Simulation summary

monoclinic HfSnO4 (hafnium tin oxide) (P21/c, #14) (+3% uniaxial strain parallel to [001]) was studied in HSE06@PBE, where its computed E_gap equals 4.3 eV.
Cu4SbAs (P4mm) (-2% uniaxial strain along [100]) was studied in DFT-PBEsol, where its computed E_gap equals 0.0 eV.
InTe (C2/m) was studied in DFT-r2SCAN, where its computed E_gap equals 0.4 eV. Experiment gives InTe (tetragonal TlSe-type, I4/mcm) a band gap of 0.4 eV (77 K, scanning tunnelling spectroscopy).
Within DFT-PBE, monoclinic SnGeSiS6 (Cc, #9) (biaxially strained by -3% in the (001) plane) is found to have a computed E_gap of 1.6 eV.
Ba2F3Cl (R3m) was studied in HSE06@PBE, where its computed E_gap equals 7.4 eV.
tetragonal LaNO4 (I41/amd, #141) was studied in SCAN, where its computed E_gap equals 3.9 eV.
hexagonal TaVN2 (tantalum vanadium nitride) (P-6m2, #187) (biaxially strained by -1% in the (0001) plane) was studied in r²SCAN+SOC, where its computed E_gap equals 0.0 eV.
orthorhombic CdInGaO4 (cadmium indium gallium oxide) (Imma, #74) (biaxially strained by -1.5% in the (100) plane) was studied in HSE06@PBE, where its computed E_gap equals 2.5 eV.
rhombohedral Sb2B3N5 (R3m, #160) (same cell size and shape as In2B3N5) was studied in rSCAN, where its computed E_gap equals 0.0 eV.
O3-NaCoO2 (R-3m) was studied in DFT-PBE, where its computed E_gap equals 0.9 eV.
Within PBE0@PBE, orthorhombic GeZrO4 (Cmmm, #65) is found to have a computed E_gap of 4.0 eV.
Within PBE+D3(BJ), hexagonal Zn3Cs2N2Te (P6/mmm, #191) is found to have a computed E_gap of 0.4 eV.
Within DFT (LDA), tetragonal GeScInTe4 (I-4m2, #119) is found to have a computed E_gap of 0.0 eV.
Within HSE06@PBE, LaBiLu2O6 (Pm) is found to have a computed E_gap of 4.2 eV.
orthorhombic Co2Pd intermetallic (Cmcm, #63) (magnetic ordering: ferromagnetic) was studied in DFT-PBE, where its computed E_gap equals 0.0 eV.
hexagonal TaVCo6 intermetallic (P-6m2, #187) (at 12 GPa) was studied in AM05, where its computed E_gap equals 0.0 eV.
Within DFT-PBE, rhombohedral TaCo3 intermetallic (R-3m, #166) (at 15 GPa) is found to have a computed E_gap of 0.0 eV.
Within DFT-HSE06, cubic TiPtSi (titanium platinum silicide) (F-43m, #216) is found to have a computed E_gap of 1.7 eV.
Within GFN1-xTB (tight binding), monoclinic SiGe (Cm, #8) (biaxially strained by +1.6% in the (001) plane) is found to have a computed E_gap of 0.3 eV. Experimentally, Si0.5Ge0.5 (alloy, amorphous) has an optical gap of 1.43 eV (film, hydrogenated a-Si,Ge:H, about 50 at.% Ge, magnetron sputtered, Tauc plot).
orthorhombic GeF2 (P212121, #19) (biaxially strained by -4.5% in the (100) plane) was studied in rVV10, where its computed E_gap equals 3.9 eV.
Within vdW-DF-cx, rhombohedral Mg2PBr (R3m, #160) (same cell size and shape as Mg2PI) is found to have a computed E_gap of 0.5 eV.
Within PBE+D3, rhombohedral AlInGa2S6 (aluminum indium gallium sulfide) (R3, #146) (+3% uniaxial strain parallel to [11-20]) is found to have a computed E_gap of 0.7 eV.
Mg3CdO4 (Pm-3m) (at 1.5 GPa) was studied in DFT-PBEsol, where its computed E_gap equals 1.1 eV.
tetragonal Li2TaNbO6 (lithium tantalum niobium oxide) (P4/m, #83) (at 2 GPa) was studied in HSE06@PBE, where its computed E_gap equals 3.9 eV.
Within PBE0, trigonal InAl5P6 (indium aluminum phosphide) (P3m1, #156) (same cell size and shape as InAl5As6) is found to have a computed E_gap of 2.8 eV.
Within DFT-PBEsol, tetragonal HfZr2N3 (hafnium zirconium nitride) (I4/mmm, #139) (biaxially strained by -2% in the (100) plane) is found to have a computed E_gap of 0.0 eV.
GeAs2S2Te2 (R3m) was studied in rev-vdW-DF2 (remark: doubtful: the gap is so narrow that the bands may be crossed or inverted), where its computed E_gap equals 0.1 eV.
Zn2SeTe (P-4m2) was studied in HSEsol, where its computed E_gap equals 1.9 eV. In experiments on ZnSe0.5Te0.5 (alloy, F-43m), the band gap is 2.3 eV.
Within DFT-PBEsol, orthorhombic Pd2Au2In3Sn intermetallic (Amm2, #38) (+1.2% uniaxial strain parallel to [001]) is found to have a computed E_gap of 0.0 eV.
HfTaWC3 (C2/c) was studied in WC, where its computed E_gap equals 0.0 eV.
Within revPBE, wurtzite GaN is found to have a computed E_gap of 1.8 eV. Experiment gives it a band gap of 3.39 eV (2H, 300 K).
rhombohedral Ag3Co3Sn2 intermetallic (R3m, #160) was studied in DFT-PBE, where its computed E_gap equals 0.0 eV.